{"compound": "C", "space_group": "R-3m", "system": "-0.5% uniaxial strain along [11-20]", "method": "rVV10", "remark": "without LO-TO splitting", "top zone-centre optical mode [1/cm]": 1579, "experiment": "unstrained C (diamond, Fd-3m): highest zone-centre phonon = 1333 cm⁻¹ (single crystal, confocal micro-Raman)"}